Simulation summary

Calculations on Se$_3$Zr (P2$_1$/m, no. 11) with PBE+D3(BJ) yield a lattice parameter a of 5.346 Å, a unit-cell edge length b of 3.721 Å, a cell length c of 9.325 Å, a crystal density of 5.925 g/cm³, a mean NN distance of 2.559 Å and an angle between the a and c axes of the conventional cell of 97.41 degrees. As measured, it has a = 5.411, b = 3.749, c = 9.44 Å (on the paper's own axes).

With r2SCAN, we obtain for a Cl$_{\mathrm{C}}$ center (next to 4 Hf and 2 Ta) in C$_5$Hf$_4$Ta (I4/m, no. 87) (doped with 20% chlorine) a lattice parameter a of 7.458 Å, a cell length c of 4.751 Å, a ⟨d⟩ from the doped site to its 6 NNs of 2.523 Å and a relative variation of the volume per atom of 8.992 %.

Calculations on CaF$_4$Zn (C2/c, no. 15) with r2SCAN yield a lattice parameter a of 7.449 Å, a unit-cell edge length b of 10.99 Å and a cell length c of 5.267 Å.

With PBEsol, we obtain for a Sc$_{\mathrm{Al}}$ center (site 2 of 2) in ordered Ga$_{0.5}$Al$_{0.5}$N (P3m1, no. 156) (1-in-8 replacement) a lattice parameter a of 3.172 Å, a cell length c of 10.22 Å, a ⟨d⟩ from the doped site to its 4 NNs of 2.042 Å and a relative variation of the volume per atom of 2.034 %.

With PBE, we obtain for an As$_{\mathrm{Si}}$ center (next to 2 Si and 8 Ta) in Si$_2$Ta$_3$W (C2, no. 5) (doped with 8.33% arsenic) a lattice parameter a of 7.971 Å, a unit-cell edge length b of 6.124 Å, a cell length c of 7.959 Å, a ⟨d⟩ from the doped site to its 10 NNs of 2.649 Å and a relative variation of the volume per atom of 0.369 %.

Calculations on β-N$_4$Si$_3$ (P6$_3$/m, no. 176) with PBEsol yield a lattice parameter a of 7.628 Å, a cell length c of 2.912 Å, a crystal density of 3.176 g/cm³, a mean NN distance of 1.737 Å and a mean Si–neighbor distance (4 nearest neighbors) of 1.739 Å. In the lab, it shows a = 7.608, c = 2.911 Å (hexagonal, 298 K, hexagonal form with the shorter c axis) and a density of 3.1 g/cm³ (β, ceramic, hot-pressed).

Calculations on an Al$_{\mathrm{Ge}}$ center in GeN$_4$Si$_2$ (Cc, no. 9) (1-in-4 replacement) with PBE yield a lattice parameter a of 6.575 Å, a unit-cell edge length b of 9.393 Å, a cell length c of 5.719 Å, a ⟨d⟩ from the doped site to its 4 NNs of 1.857 Å and a relative variation of the volume per atom of 0.117 %.

With rVV10, we obtain for an O$_{\mathrm{C}}$ center (site 2 of 2) in C (R$\bar{3}$m, no. 166) (1-in-64 replacement) a lattice parameter a of 2.470 Å, a cell length c of 20.55 Å, a ⟨d⟩ from the doped site to its 3 NNs of 1.501 Å and a relative variation of the volume per atom of -0.371 %.